Task: estimate the evGW0@r2SCAN result for ZnBaOS in P63mc, no. 186.
Answer: theoretical smallest direct gap 4.102 eV

Task: estimate the HSE06+D3(BJ) result for MgS2O6 in R3.
Answer: theoretical smallest direct gap 7.464 eV, shear modulus (Hill average) 12.83 GPa, Young's modulus (Hill average) 31.56 GPa, elastic constant C11 77.17 GPa, elastic constant C12 12.45 GPa and elastic constant C13 -2.26 GPa

Q: What does DD-PBE0 give for Na2CaGeCl6 in R3 (-2.25% biaxial strain in the (0001) plane)?
A: The theoretical smallest direct gap is 6.314 eV.

Task: estimate the HISS+SOC result for Ta3NaLi2O9 in P-3m1, no. 164.
Answer: theoretical smallest direct gap 4.675 eV and hole mass (harmonic mean over directions) 1.475 m_e

Task: estimate the evGW@r2SCAN result for BaNa4P2 in R-3m, no. 166.
Answer: theoretical smallest direct gap 2.053 eV

Task: estimate the evGW0@PBEsol result for SbSCl in C2/m.
Answer: theoretical smallest direct gap 2.649 eV

Task: estimate the r2SCAN+D3(BJ) result for KTe in Pbam, no. 55.
Answer: theoretical smallest direct gap 1.136 eV

Task: estimate the r2SCAN meta-GGA result for B2NP in P-4m2, no. 115 (2 GPa).
Answer: theoretical smallest direct gap 0.684 eV

Q: What does HSEsol give for Cs2LiScCl6 in P-3m1?
A: The theoretical smallest direct gap is 5.456 eV.

Task: estimate the GW (G0W0@HSE06) result for NbKF6 in Fm-3m, no. 225.
Answer: theoretical smallest direct gap 11.33 eV

Q: What does DFT (PBEsol) give for TiAl4O8 in C2/m, no. 12?
A: The theoretical smallest direct gap is 2.544 eV.

Q: What does DD-PBE0 give for Cd2Hg2MgS5 in Imm2, no. 44?
A: The theoretical smallest direct gap is 1.603 eV.

Task: estimate the revM06 result for BaPbCdO2Br2 in Cm.
Answer: theoretical smallest direct gap 5.471 eV

Task: estimate the TASK result for B6Sb5P in P31m, no. 157 (+4.5% [11-20]/[0001] shear strain).
Answer: theoretical smallest direct gap 1.493 eV

Task: estimate the PBEsol+SOC result for IrCa2H5 in I4mm, no. 107.
Answer: theoretical smallest direct gap 0.717 eV

Task: estimate the r2SCAN meta-GGA result for GeC in R3m (on the lattice of SiC).
Answer: theoretical smallest direct gap 3.977 eV

Q: What does HSE06 hybrid DFT give for MgCa2Te3 in Cc, no. 9?
A: The theoretical smallest direct gap is 3.604 eV.

Q: What does r2SCAN meta-GGA give for cubic ZrO2 in Fm-3m?
A: The theoretical smallest direct gap is 4.289 eV.
When ZrO2 (monoclinic, P21/c) is measured, the smallest direct gap is 5.3 eV (electron energy loss spectroscopy).

Task: estimate the r2SCAN+rVV10 result for Cd2Zn3SSe4 in R3m (-4.5% biaxial strain in the (11-20) plane).
Answer: theoretical smallest direct gap 1.302 eV

Q: What does B3PW91 give for PbSe in R-3m, no. 166?
A: The theoretical smallest direct gap is 0.525 eV.
Experiment gives PbSe (rocksalt, Fm-3m) a smallest direct gap of 0.29 eV (300 K, direct).

Task: estimate the HSE06 hybrid DFT result for GeO2 in C2221, no. 20.
Answer: theoretical smallest direct gap 5.418 eV
Measurements on GeO2 (rutile, P42/mnm) find a band gap of 4.68 eV (10 K, optical absorption).

Task: estimate the RS-DDH result for GeSi5N8 in F-43m (+1.6% uniaxial strain along [111], other dimensions held).
Answer: theoretical smallest direct gap 5.048 eV

Task: estimate the DFT-LDA result for AlGaAg2Se4 in I-4, no. 82.
Answer: theoretical smallest direct gap 0.699 eV

Task: estimate the r2SCAN+D3(BJ) result for SnGa2Si3O11 in P1, no. 1.
Answer: theoretical smallest direct gap 3.289 eV

Q: What does HSE06 hybrid DFT give for CdN6 in C2, no. 5 (10 GPa)?
A: The theoretical smallest direct gap is 2.483 eV.

Q: What does HSE06+D3(BJ) give for PtS2 in P63mc, no. 186 (+1.6% equibiaxial strain in (0001), other strain components zero)?
A: The theoretical smallest direct gap is 1.864 eV.

Q: What does PBE0+SOC give for BiGaF6 in R-3 (-1% biaxial strain in the (11-20) plane)?
A: The theoretical smallest direct gap is 6.690 eV.

Task: estimate the HSE06 hybrid DFT result for GaInAu2SeTe3 in P1, no. 1 (6 GPa).
Answer: theoretical smallest direct gap 1.061 eV

Q: What does EV93 give for tetragonal WO3 in P4/ncc, no. 130 (+3% axial strain along [110] at fixed cross-section)?
A: The theoretical smallest direct gap is 1.024 eV.
Measurements on unstrained WO3 (P21/c) find a smallest direct gap of 3.5 eV (direct optical gap, photoelectrochemical).

Task: estimate the HSE06 hybrid DFT result for BiCuS2 in Pnma, no. 62 (under uniaxial strain of -2.4% in the [001] direction).
Answer: theoretical smallest direct gap 1.416 eV
In the lab, unstrained BiCuS2 (Pnma) shows a band gap of 1.65 eV.

Task: estimate the PBEsol+D3(BJ) result for Zn3MgSe3Te in Amm2, no. 38.
Answer: theoretical smallest direct gap 1.085 eV

Task: estimate the DFT (PBEsol) result for Na2K4AsP in P-6m2, no. 187.
Answer: theoretical smallest direct gap 0.300 eV